First-principles data

r²SCAN+rVV10 predicts that monoclinic SrSb₂F₁₀ [Cc] has a computed energy band gap of 3.95 eV.

DFT-r2SCAN predicts that the (010) surface of Bi3TaO7 [C2221] (ending in O (out of 4 O) over 2 Bi, 3 O (out of 4 O) and 2 O) has a surface energy σ of 0.47 J/m^2.

When WO3 (P21/c) is measured, the volume is 13.24 Å³/atom (diffraction). DFT-r2SCAN predicts that orthorhombic WO₃ (tungsten trioxide) [Pbcm] has an atomic volume of 14.0 Å^3/atom.

DFT-r2SCAN predicts that the (011̄1) facet of trigonal Hf₂S (dihafnium sulfide) [P3̄m1] (terminated by Hf over S) has a vacuum work function of 3.62 eV.

DFT-r2SCAN gives triclinic Gd₄Zr₃O₁₂(12̄0) surface [P1̄] (terminated by O over O and 2 O) an occupied surface-state energy relative to the VBM of 0.29 eV, a surface LUMO depth below the bulk conduction band minimum of 0.18 eV and a half the trace of the surface stress tensor (tensile positive) of 2.5 N/m.

DFT-HSE06 gives a vacant O site in monoclinic C₁₈H₃₂CdN₆O₈ [C2] (Wyckoff position 4c at (0.04, 0.62, 0.17)) a (2+/+) CTL above the VBM of 0.47 eV, a (2+/+) CTL below the CBM of 5.81 eV, a (+/0) CTL above the VBM of 1.90 eV, a (+/0) CTL below the CBM of 4.38 eV, a (0/-) CTL above the VBM of 5.82 eV and a (0/-) CTL below the CBM of 0.46 eV.

DFT-r2SCAN predicts that the (001) surface of Cu5Sn2S7 [C2] (ending in half a plane of Cu over S) has a half the trace of the surface stress tensor (tensile positive) of -0.2 N/m.

r²SCAN+rVV10 gives orthorhombic Sr₅As₄(110) surface [Cmce] (terminated by half a plane of Sr over Sr and As, from the bulk band edges) a conduction band minimum below the vacuum level of 2.23 eV.

DFT-r2SCAN predicts that a dilute P solute in triclinic ordered TiGe₀.₂₅Si₁.₇₅ [P1̄] (remark: it replaces Ge) has an enthalpy of solution at saturation of 0.71 eV and a solute relaxation volume of -3.6 Å³ per solute atom.

DFT-r2SCAN gives tetragonal Mg₂FeIr₅B₂(310) surface [P4/mbm] (terminated by Fe₂Ir₂B₂ over Mg) a vacuum work function of 4.70 eV.

DFT-r2SCAN predicts that monoclinic Ca₅AgO₆ [C2/m] has a ΔE_f of -2.68 eV atom⁻¹.

r²SCAN with HSE06 band edges gives Si on As's site in AuGeAs [C2] (in the growth that favours it most) an energy of defect formation with the Fermi level at the gap centre of 0.38 eV.

DFT-HSE06 gives monoclinic TaVO₅(100) surface [P2₁/c] (terminated by O over V and O, from the bulk band edges) a conduction band minimum below the vacuum level of 5.93 eV.

r²SCAN with HSE06 band edges predicts that N on O's site in K2AgSb3O9 [Pn-3] (site 24h at 0.04 0.09 0.75, in the growth that favours it most) has an energy of defect formation with the Fermi level at the gap centre of 4.18 eV.

DFT-HSE06 gives a N dopant on an O site in orthorhombic Ba₄PtTi₂O₁₀ [Cmce] (Wyckoff position 16g (0.23, 0.11, 0.96)) a (+/0) CTL above the VBM of 0.92 eV, a (+/0) CTL below the CBM of 2.78 eV, a (0/-) CTL above the VBM of 1.71 eV and a (0/-) CTL below the CBM of 1.99 eV.

DFT-HSE06 gives a Nb dopant on a Ti site in triclinic ordered Hf₀.₇₅Ti₀.₂₅O₂ [P1̄] (remark: further charges may be stable) an emission FWHM at 300 K for hole capture in charge state 0 of 0.66 eV.

DFT-HSE06 predicts that a Fe dopant on a Ta site in B-tantalum pentoxide (remark: further charges may be stable) has a ZPL position for hole capture by a center of charge -3 of 3.67 eV, a relaxation energy for hole capture in charge state -3 of 0.86 eV, an avg. phonon energy (h⁺ capture at q = -3) of 92 meV, a lower bound on the electron–phonon coupling strength (Huang–Rhys S) for hole capture at defect charge -3 of 9.4, a classical barrier for nonradiative hole capture in charge state -3 of 2.30 eV and a PL band maximum ħω_max for radiative capture of a VBM hole in charge state -3 of 2.81 eV.

DFT-r2SCAN predicts that the (100) surface of GdCoC [P42/mmc] (ending in half a plane of Gd2C over Co2C) has a shift of the outer Gd atoms toward the vacuum, relative to the slab midplane of -0.30 Å and a shift of the outer C atoms toward the vacuum, relative to the slab midplane of -1.16 Å.

PBE0 gives a Sn dopant on a Ga site next to a Zr dopant on a Ga site in monoclinic gallium oxide an association energy (Sn_Ga⁺ + Zr_Ga⁺ → (Sn_Ga–Zr_Ga)²⁺, positive means attraction) of -0.41 eV.

r²SCAN+rVV10 predicts that triclinic C₂H₅KN₃O₃PS₂(001) surface [P1̄] (terminated by H over HS) has a shift of the outer H atoms toward the vacuum, relative to the slab midplane of 0.00 Å.

DFT-r2SCAN predicts that B at a substitutional site next to N at a substitutional site in diamond-cubic germanium has a metastable (2-/3-) CTL above the VBM of 0.74 eV.

DFT-r2SCAN gives indium vanadate-III(110) surface (terminated by half a plane of In over O) a surface energy σ of 1.31 J/m^2.

DFT-HSE06 predicts that rhombohedral Ba₃CaPdO₆(101̄1) surface [R3̄c] (terminated by Ba over O, from the bulk band edges) has an E_vac − E_VBM of 4.93 eV.

r²SCAN with HSE06 band edges gives a N interstitial in monoclinic BaSi₇N₁₀ [Pc] a ZPL position for hole capture by a center of charge -1 of 3.06 eV, a relaxation energy for hole capture in charge state -1 of 1.43 eV, a PL band maximum ħω_max for radiative capture of a VBM hole in charge state -1 of 1.63 eV and an emission FWHM at 300 K for hole capture in charge state -1 of 0.81 eV.

r²SCAN with HSE06 band edges predicts that a N dopant on an O site in t-hafnium oxide (remark: further charges may be stable) has a (3+/+) CTL above the VBM of 1.94 eV, a (3+/+) CTL below the CBM of 4.42 eV, a (+/-) CTL above the VBM of 2.31 eV and a (+/-) CTL below the CBM of 4.06 eV.

DFT-HSE06 gives the (101̄) facet of monoclinic AgP₂ (silver diphosphide) [P2₁/c] (terminated by P over P and Ag, from the bulk band edges) an E_vac − E_VBM of 5.48 eV.

r²SCAN with HSE06 band edges gives a Ge dopant on a P site in 2-manganese tetraphosphide (atomic position 2i: 0.4, 0.3, 0.96) a (0/-) CTL above the VBM of 0.03 eV and a (0/-) CTL below the CBM of 1.50 eV.

DFT-HSE06 predicts that triclinic Y₄Hf₃O₁₂(011̄) surface [P1̄] (terminated by O over O, O, O and O, from the bulk band edges) has a conduction band minimum below the vacuum level of 1.11 eV.

DFT-r2SCAN predicts that Ge and Ni on each other's sites in orthorhombic dinickel germanide (charge: 0) has an energy required to interchange two atoms on nearby lattice sites of 2.20 eV.

r²SCAN with HSE06 band edges predicts that a Ba interstitial in orthorhombic BaTi₄O₉ (barium tetratitanate) [Pmmn] (remark: further charges may be stable) has a ZPL position for hole capture by a center of charge +1 of 3.90 eV, a relaxation energy for hole capture in charge state +1 of 0.71 eV, an avg. phonon energy (h⁺ capture at q = +1) of 89 meV, a lower bound on the electron–phonon coupling strength (Huang–Rhys S) for hole capture at defect charge +1 of 8.0, a classical barrier for nonradiative hole capture in charge state +1 of 3.62 eV and a PL band maximum ħω_max for radiative capture of a VBM hole in charge state +1 of 3.20 eV.

DFT-HSE06 predicts that a C interstitial next to H in an interstitial position in 4H-silicon carbide has a total magnetisation (charge state +1) of 0 μB, a total magnetisation (charge state 0) of 1 μB and a total magnetisation (charge state -1) of 0 μB.

DFT-r2SCAN gives orthorhombic CaAg₂(101) surface [Imma] (terminated by Ca over 2 Ag) a shift of the outer Ca atoms toward the vacuum, relative to the slab midplane of -0.39 Å.